According to PBEsol+D3, Mg2Ga2S3Te2 [P-3m1, #164] has an effective mass of electrons of 0.29 m_0.
According to DFT (LDA), Sb2Te2Se [Immm] has a compression modulus of 43 GPa. When Sb2Te2Se (R-3m) is measured, the bulk modulus is 44 GPa (powder, high-pressure X-ray diffraction).
According to r2SCAN+SOC, Ti2NiAl8 [P4/mmm, #123] has a DOS within ~0.4 eV of E_F of 0.451 states/eV per atom.
According to hybrid DFT (HSE06), Sr4Zr3PbO12 [Im-3m, #229] has an effective mass of electrons of 0.37 m_0.
At the DFT (r2SCAN) level, CaYIr4 [F-43m] (+3% biaxial strain in the (001) plane, other dimensions held) shows a lowest zone-center optical phonon frequency (negative if imaginary) of 32.40 cm-1.
At the DFT (r2SCAN) level, Y8Si5C [I-4, #82] ((001)-plane biaxial strain: +2.4%) shows an atomic volume of 24.2 Å³ per atom.
At the revM11 level, P2Se [P21/m, #11] ((001)-plane biaxial strain: -1.5%) shows a computed band-gap energy of 4.37 eV.
According to DFT (PBEsol), InGaB2P4 [Amm2] has a lowest zone-center optical phonon frequency (negative if imaginary) of 56.33 cm-1.
According to HISS, FeCo3Cu2 [P2/m, #10] has a net magnetization of 1.50 Bohr magnetons per atom.
According to MACE-MPA-0 (machine-learned potential), La3FeBi [R3m, #160] has a formation energy of -0.44 eV per atom.
At the DFT (PBEsol) level, Mn2N [P63/mmc] (+2.4% biaxial strain in the (0001) plane) shows a DOS within ~0.2 eV of E_F of 0.799 states/eV per atom, a strain energy of 19.42 meV atom⁻¹ and a mean in-plane normal stress in the tension-positive convention of 14.93 GPa.
At the HISS level, AgSb3S6 [C2/m] shows a computed E_g (direct) of 1.080 eV and a directional harmonic mean hole mass ⟨1/m_h*⟩⁻¹ of 0.633 m_0.
According to DFT (r2SCAN), TaMn4Os [F-43m] has an atomic volume of 12.1 Å³ per atom.
At the DFT (r2SCAN) level, Pt4ZnCuAl2 [Cmmm, #65] shows a formation energy of -0.81 eV per atom.
According to r2SCAN+D4, matlockite-type BaFCl [P4/nmm, #129] (remark: without LO-TO splitting) has a highest-frequency Γ mode without LO–TO splitting of 287 cm-1.
At the DFT (PBEsol) level, WPt2Ni [I-4m2] shows an atomic volume of 13.9 Å³ per atom.